LaPd2P2 in I4/mmm was studied in r2SCAN meta-GGA, where its shear modulus G equals 57.4 GPa, its E equals 150 GPa, its negative ratio of transverse to axial strain equals 0.31, its density equals 7.79 g cm⁻³, its K equals 132 GPa and its universal anisotropy index (5G_V/G<sub>R</sub> + K<sub>V</sub>/K<sub>R</sub> − 6) equals 0.30.

Bi<sub>2</sub>Sr<sub>2</sub>O<sub>2</sub>Se<sub>3</sub> in C2/m was studied in r2SCAN meta-GGA, where its shear modulus G equals 21.6 GPa, its E equals 55.4 GPa, its negative ratio of transverse to axial strain equals 0.29, its density equals 6.42 g cm⁻³, its K equals 41.7 GPa and its universal anisotropy index (5G_V/G<sub>R</sub> + K<sub>V</sub>/K<sub>R</sub> − 6) equals 0.70.

ScMoCr4 in F-43m was studied in r2SCAN meta-GGA, where its shear modulus G equals 77.2 GPa, its E equals 207 GPa, its negative ratio of transverse to axial strain equals 0.34, its density equals 7.08 g cm⁻³, its K equals 216 GPa and its universal anisotropy index (5G_V/G<sub>R</sub> + K<sub>V</sub>/K<sub>R</sub> − 6) equals 0.10.

Within r2SCAN meta-GGA, Cu<sub>2</sub>Yb in P6<sub>3</sub>/mmc is found to have a shear modulus G of 34.8 GPa, an E of 91.9 GPa, a negative ratio of transverse to axial strain of 0.32, a density of 10.2 g cm⁻³, a K of 84.9 GPa and a universal anisotropy index (5G_V/G<sub>R</sub> + K<sub>V</sub>/K<sub>R</sub> − 6) of 0.10.

Within r2SCAN meta-GGA, Cu<sub>3</sub>Y<sub>7</sub> in P6<sub>3</sub>mc is found to have a shear modulus G of 18.8 GPa, an E of 50.3 GPa, a negative ratio of transverse to axial strain of 0.34, a density of 5.08 g cm⁻³, a K of 52.9 GPa and a universal anisotropy index (5G_V/G<sub>R</sub> + K<sub>V</sub>/K<sub>R</sub> − 6) of 0.45.

Within r2SCAN meta-GGA, Ga<sub>2</sub>CuRh<sub>4</sub>Sc in P4/mmm is found to have a shear modulus G of 85.0 GPa, an E of 223 GPa, a negative ratio of transverse to axial strain of 0.31, a density of 9.86 g cm⁻³, a K of 197 GPa and a universal anisotropy index (5G_V/G<sub>R</sub> + K<sub>V</sub>/K<sub>R</sub> − 6) of 0.17.

AlMnCr<sub>4</sub> in P4/mmm was studied in r2SCAN meta-GGA, where its shear modulus G equals 92.0 GPa, its E equals 201 GPa, its negative ratio of transverse to axial strain equals 0.09, its density equals 5.91 g cm⁻³, its K equals 78.2 GPa and its universal anisotropy index (5G_V/G<sub>R</sub> + K<sub>V</sub>/K<sub>R</sub> − 6) equals 0.97.

Within r2SCAN+rVV10, La7PBr12 in R-3 is found to have a shear modulus G of 10.9 GPa, an E of 27.9 GPa, a negative ratio of transverse to axial strain of 0.28, a density of 4.75 g cm⁻³, a K of 20.6 GPa and a universal anisotropy index (5G_V/G<sub>R</sub> + K<sub>V</sub>/K<sub>R</sub> − 6) of 2.7.

Within r2SCAN meta-GGA, IrRuNiNb in Pmmm is found to have a shear modulus G of 151 GPa, an E of 385 GPa, a negative ratio of transverse to axial strain of 0.27, a density of 13.3 g cm⁻³, a K of 284 GPa and a universal anisotropy index (5G_V/G<sub>R</sub> + K<sub>V</sub>/K<sub>R</sub> − 6) of 0.48.

Within r2SCAN meta-GGA, Cr<sub>3</sub>GaMn<sub>2</sub>Se<sub>8</sub> in R-3m is found to have a shear modulus G of 29.9 GPa, an E of 78.7 GPa, a negative ratio of transverse to axial strain of 0.32, a density of 5.27 g cm⁻³, a K of 71.9 GPa and a universal anisotropy index (5G_V/G<sub>R</sub> + K<sub>V</sub>/K<sub>R</sub> − 6) of 0.46.

Within r2SCAN meta-GGA, HfGa<sub>2</sub>Ba<sub>3</sub>O<sub>8</sub> in P-3m1 is found to have a shear modulus G of 56.2 GPa, an E of 143 GPa, a negative ratio of transverse to axial strain of 0.28, a density of 6.52 g cm⁻³, a K of 107 GPa and a universal anisotropy index (5G_V/G<sub>R</sub> + K<sub>V</sub>/K<sub>R</sub> − 6) of 0.67.

Within r2SCAN meta-GGA, Zn<sub>2</sub>IrNi<sub>9</sub> in P4/mmm is found to have a shear modulus G of 92.9 GPa, an E of 242 GPa, a negative ratio of transverse to axial strain of 0.30, a density of 10.5 g cm⁻³, a K of 205 GPa and a universal anisotropy index (5G_V/G<sub>R</sub> + K<sub>V</sub>/K<sub>R</sub> − 6) of 1.1.

Within r2SCAN meta-GGA, Ta8Nb2Au in C2/m is found to have a shear modulus G of 59.0 GPa, an E of 161 GPa, a negative ratio of transverse to axial strain of 0.37, a density of 15.4 g cm⁻³, a K of 199 GPa and a universal anisotropy index (5G_V/G<sub>R</sub> + K<sub>V</sub>/K<sub>R</sub> − 6) of 0.04.

CoGa2S4 in I-4 was studied in r2SCAN meta-GGA, where its shear modulus G equals 31.1 GPa, its E equals 77.5 GPa, its negative ratio of transverse to axial strain equals 0.25, its density equals 3.75 g cm⁻³, its K equals 50.7 GPa and its universal anisotropy index (5G_V/G<sub>R</sub> + K<sub>V</sub>/K<sub>R</sub> − 6) equals 0.96.

NaKGeO<sub>3</sub> in Pna2<sub>1</sub> was studied in r2SCAN meta-GGA, where its shear modulus G equals 26.8 GPa, its E equals 68.2 GPa, its negative ratio of transverse to axial strain equals 0.27, its density equals 3.47 g cm⁻³, its K equals 49.6 GPa and its universal anisotropy index (5G_V/G<sub>R</sub> + K<sub>V</sub>/K<sub>R</sub> − 6) equals 0.69.

Experimentally, Rb (Im-3m) has a Poisson's ratio of 0.352 (Voigt-Reuss-Hill average of measured elastic constants). Experimentally, Rb (bc cubic, Im-3m) has a density of 1.53 g/cm³ (293 K). Experimentally, Rb (bcc, Im-3m) has a shear modulus of 0.91 GPa (298 K), a Young's modulus of 2.35 GPa (300 K, annealed) and a bulk modulus of 2.5 GPa. rubidium in I4/mmm was studied in r2SCAN meta-GGA, where its shear modulus G equals 0.9 GPa, its E equals 2.5 GPa, its negative ratio of transverse to axial strain equals 0.34, its density equals 1.50 g cm⁻³, its K equals 2.6 GPa and its universal anisotropy index (5G_V/G<sub>R</sub> + K<sub>V</sub>/K<sub>R</sub> − 6) equals 4.9.